DFT results

crystal, space group, case, expt., method, mean atomic volume [Å³ per atom]
Al2PSb, Pmc21, +1.2% uniaxial strain along [001], -, r²SCAN, 25
PdBi2, #64, -, PdBi2 (I4/mmm): volume 24.46 Å³/atom (diffraction), GGA-PBEsol, 25
BeZn3Se2Te2, Pmm2, -, -, r2SCAN+rVV10, 24
BaAg2AlSn, #44, -, -, PET-OMat-S (machine-learned potential), 26
TaRu5Si4, #123, (110) in-plane biaxial strain of -1.5%, -, SevenNet-0 (machine-learned potential), 13
TaPd2, #139, -, TaPd2 (Immm): volume 15.36 Å³/atom (diffraction), GGA-PBEsol, 16
Sr2AlO3H, I4mm, -3% biaxial strain in the (110) plane, -, r2SCAN+rVV10, 12
Bi2O2Te, #139, -, -, HSE, 20